Computed values

formula; symmetry; case; experiment; method; remark; theoretical smallest direct gap [eV]
ordered W0.5Mo0.5S2; P-6m2, #187; -; W0.5Mo0.5S2 (alloy, P63/mmc): smallest direct gap = 1.85 eV (photoluminescence); HSE03; -; 1.900
Ga6PN5; P31m, #157; -; -; HSE06@PBE; -; 2.449
Sn2Si4C5Ge; Cm, #8; +6.75% shear, axes [010] and [100]; -; r²SCAN; -; 0.343
ordered Si0.5Sn0.5; P63mc, #186; -; -; HSE06@PBE; -; 0.706
wurtzite GaP; P63mc; +1.6% biaxial strain in the (10-10) plane; GaP (P63mc): band gap = 2.19 eV (nanostructure, film, 10 K, photoluminescence excitation); GW (G0W0 from PBE); -; 1.957
ordered Sn0.25Si0.75C; P-43m, #215; (111) in-plane biaxial strain of +1%, no out-of-plane cell relaxation; -; GW (G0W0 from PBE); -; 2.396
NaAuTe; P63/mmc, #194; uniaxial strain ε = -1% along [0001]; -; B3LYP; -; 0.588
Sn3N4; P63/m, #176; optimized at 20 GPa from an initial P63/m cell; Sn3N4 (γ, spinel, Fd-3m) at ambient pressure: band gap = 1.6 eV (direct, approximate); r2SCANh; -; 1.955
Hf2SnSiO8; I-4m2, #119; -; -; r²SCAN; -; 4.178
Cs2SnBrClI4; I4mm, #107; -; -; HSE03; -; 1.106
InGa5P3As3; P3m1; at 1.5 GPa; -; HSE06@PBE; -; 1.363
PbBi2Se4; -; 2D sheet; -; PW91; -; 1.197
ordered Mg0.25Zn0.75O; P3m1, #156; (0001) plane strained biaxially by -1%; Mg0.25Zn0.75O (alloy, P63mc): band gap = 3.83 eV (film, optical absorption); rSCAN; -; 1.702
LaYGa2O6; P4/mmm, #123; at a pressure of 3 GPa; -; HSE06@PBE; -; 5.338
Pb4S2SeTe; Pm, #6; (100) in-plane biaxial strain of +2.25%, no out-of-plane cell relaxation; -; rev-vdW-DF2; -; 0.593
Pb3CdS4; Pmmm, #47; -; -; PBE; doubtful: the gap is so narrow that the bands may be crossed or inverted; 0.259
Cu2H2OS; Pm, #6; -; -; HSEsol; -; 1.325
GeZrO3; Amm2, #38; -; -; HSE06@PBE; -; 4.174
ZnSiO3; R32, #155; uniaxial strain ε = +1.2% along [0001]; -; HSE06@PBE; -; 5.272
CdCl2; P-3m1; -; CdCl2 (R-3m): band gap = 6.4 eV (single crystal, near-normal-incidence reflectance); HSE06@PBE; -; 4.831
wurtz-stannite Li2CdSnS4; -; (010) plane strained biaxially by -1.5%; unstrained Li2CdSnS4 (orthorhombic, Pmn21): band gap = 3.26 eV; PBEsol; -; 1.979
BaSrHf2O6; P4/mmm, #123; uniaxial strain ε = +2% along [001]; -; HSE06@PBE; -; 5.646
ordered Cd0.75Zn0.25Se; P3m1, #156; -; -; PBE; -; 0.551
α-WO3; P4/nmm, #129; -; WO3 (P21/c): smallest direct gap = 3.5 eV (direct optical gap, photoelectrochemical); PBE; -; 0.592
NaYAsBr; R3m, #160; (0001) plane strained biaxially by +1%; -; revPBE; -; 2.252
AlF3; Pm-3m, #221; (111) plane strained biaxially by +1.5%; unstrained AlF3 (R-3c): band gap = 11.0 eV (approximate value); GW (G0W0 from PBEsol); -; 13.11
clinopyroxene MgGeO3; C2/c; at 6 GPa; MgGeO3 (Pbca) at ambient pressure: optical gap = 5.68 eV (polycrystal, 295 K, diffuse reflectance); HSE06@PBE; -; 4.481
Mg2GeSiN4; Pc, #7; uniaxial strain ε = +0.75% along [001]; -; PBE; -; 3.438
dolomite-type BaB2TiO6; -; uniaxial [0001] strain of +3%, laterally clamped; -; rev-vdW-DF2; -; 2.659
Zn4InGaO7; P63/mmc; -1.2% biaxial strain in the (0001) plane; -; PBE; -; 0.961
InAlO3; Cc; -1.5% uniaxial strain along [010]; -; GLLB-SC; -; 4.957
orthorhombic InS; -; at a pressure of 3 GPa; InS (Pnnm) at ambient pressure: smallest direct gap = 2.45 eV (single crystal, 290 K, electroreflectance); PBE0@PBE; -; 2.571